First-principles data

When the (101) surface of Au4Cu (space group I4/mmm) (11.3 Å film) is calculated with HSE06, the E$_{vac}$ − E$_{F}$ is 4.91 eV.
When the (010) surface of IrRhAl4 (space group C2/m) (7.1 Å film) is calculated with HSE06, the E$_{vac}$ − E$_{F}$ is 4.49 eV.
When cubic RuSn(110) (space group Pm$\bar{3}$m) (thickness t = 18.1 Å) is calculated with PBEsol (remark: doubtful), the E$_{vac}$ − E$_{F}$ is 4.71 eV.
We ran HSE06 on tetragonal BaCa$_{4}$Zn(110) (space group P4/mmm) (thickness t = 8.1 Å) and found that its E$_{vac}$ − E$_{F}$ is 2.67 eV.
When orthorhombic La$_{3}$B$_{2}$N$_{4}$(100) (space group Immm) (thickness t = 7.2 Å) is calculated with r²SCAN, the E$_{vac}$ − E$_{F}$ is 2.82 eV.
When a (110) film of Zr2MnRh (about 11 Å thick, with Fe for the outermost Mn) is calculated with EV93, the E$_{vac}$ − E$_{F}$ is 3.60 eV.
We ran r²SCAN on a (100) surface slab of PdAu$_{2}$Sn$_{6}$ (roughly 10 angstroms thick, using the ordered phase's crystallographic axes) and found that its E$_{vac}$ − E$_{F}$ is 4.47 eV.
We ran HSE06 on monoclinic Mn$_{2}$Fe(100) (space group C2/m) (thickness t = 17.3 Å) and found that its E$_{vac}$ − E$_{F}$ is 4.44 eV.
When a (0001) surface slab of CrAl$_{3}$ (approximately 9 Å thick, with In on the outermost Al sites) is calculated with HSE12s (remark: doubtful), the E$_{vac}$ − E$_{F}$ is 3.82 eV.
When rhombohedral Ru$_{3}$Rh$_{3}$Co(11$\bar{2}$0) (space group R3m) (thickness t = 6.6 Å) is calculated with SOGGA, the E$_{vac}$ − E$_{F}$ is 4.45 eV.
We ran rMS-RPBEl on the (110) surface of HgSb2 (space group I41/amd) (6.2 Å film) and found that its E$_{vac}$ − E$_{F}$ is 4.27 eV.
We ran PBEsol on tetragonal TiPt$_{3}$(100) (space group I4/mmm) (thickness t = 5.8 Å) and found that its E$_{vac}$ − E$_{F}$ is 4.85 eV. Experiment gives TiPt3 (Pm-3m) a work function of 5.02 eV (single crystal, (111) face, ultraviolet photoelectron spectroscopy).
We ran r²SCAN on tetragonal TiTa(100) (space group P4/nmm) (thickness t = 14.7 Å) and found that its E$_{vac}$ − E$_{F}$ is 3.52 eV.
We ran r²SCAN on a (001) film of CoNi2 (about 12 Å thick ({111} on the underlying cubic axes), with Fe for the outermost Ni) and found that its E$_{vac}$ − E$_{F}$ is 5.24 eV.
When trigonal Ag$_{2}$Cu$_{7}$(11$\bar{2}$0) (space group P$\bar{3}$1m) (thickness t = 4.6 Å) is calculated with BEEF-vdW, the E$_{vac}$ − E$_{F}$ is 4.64 eV.
We ran HSE06 on a (100) surface slab of Nb$_{3}$W$_{4}$Mo$_{4}$ (~14 Å thick, indexed on the ordered crystal's axes, outermost W replaced by Co) (remark: doubtful) and found that its E$_{vac}$ − E$_{F}$ is 4.47 eV.
When the (100) surface of Sc2Zn (space group I4/mmm) (9.8 Å film) is calculated with r²SCAN, the E$_{vac}$ − E$_{F}$ is 3.32 eV.
When Al5CuPtSr (010) (space group Imm2) (14.6 Å slab) is calculated with r²SCAN, the E$_{vac}$ − E$_{F}$ is 3.87 eV.
When tetragonal RhAg$_{3}$Zn$_{4}$(110) (space group P4/mmm) (thickness t = 6.5 Å) is calculated with HISS, the E$_{vac}$ − E$_{F}$ is 4.50 eV.
When monoclinic Zr$_{2}$CoS$_{4}$(010) (space group Cm) (thickness t = 8.9 Å) is calculated with HSE12s (remark: doubtful: this k-mesh is coarse for a metal), the E$_{vac}$ − E$_{F}$ is 4.30 eV.
When a nitrogen-for-carbon substitution in a sheet of Nb$_{2}$CSe$_{2}$ (on 1 of 9 sublattice sites) is calculated with PBEsol, the E$_{vac}$ − E$_{F}$ is 5.01 eV.
We ran LDA on rhombohedral Ni$_{2}$AuSn$_{4}$(11$\bar{2}$0) (space group R$\bar{3}$m) (thickness t = 10.5 Å) and found that its E$_{vac}$ − E$_{F}$ is 4.72 eV.
We ran HSE06 on the (001) surface of LaZnGa3 (space group P21/m) (22.8 Å film) and found that its E$_{vac}$ − E$_{F}$ is 4.45 eV.
When the (010) surface of TiW3 (space group Immm) (8.9 Å film) is calculated with r2SCAN+SOC, the E$_{vac}$ − E$_{F}$ is 4.79 eV.
We ran HISS on the (010) surface of Ag2Al (space group Cm) (5.8 Å film) and found that its E$_{vac}$ − E$_{F}$ is 4.24 eV.
When a (100) surface slab of YCu$_{2}$Si$_{2}$ (approximately 8 Å thick, with Ni on the outermost Cu sites) is calculated with HISS, the E$_{vac}$ − E$_{F}$ is 4.30 eV.
When hexagonal zirconium monoxide(10$\bar{1}$0) (thickness t = 12.1 Å) is calculated with r²SCAN, the E$_{vac}$ − E$_{F}$ is 3.69 eV.
When hexagonal Ti$_{2}$Al(10$\bar{1}$0) (space group P6$_{3}$/mmc) (thickness t = 11.7 Å) is calculated with LDA, the E$_{vac}$ − E$_{F}$ is 3.92 eV.
We ran PBEsol on the (11-20) surface of Ru3Co2Ni (space group P3m1) (7.9 Å film) and found that its E$_{vac}$ − E$_{F}$ is 4.53 eV.
When trigonal CoCuSnBi(11$\bar{2}$0) (space group P3m1) (thickness t = 8.1 Å) is calculated with BEEF-vdW, the E$_{vac}$ − E$_{F}$ is 4.56 eV.
We ran r²SCAN on tetragonal MoCuAl$_{4}$(101) (space group P4/mmm) (thickness t = 10.1 Å) and found that its E$_{vac}$ − E$_{F}$ is 4.41 eV.
We ran PBEsol+SOC on rocksalt neptunium monosulfide(001) (thickness t = 13.5 Å) and found that its E$_{vac}$ − E$_{F}$ is 2.86 eV.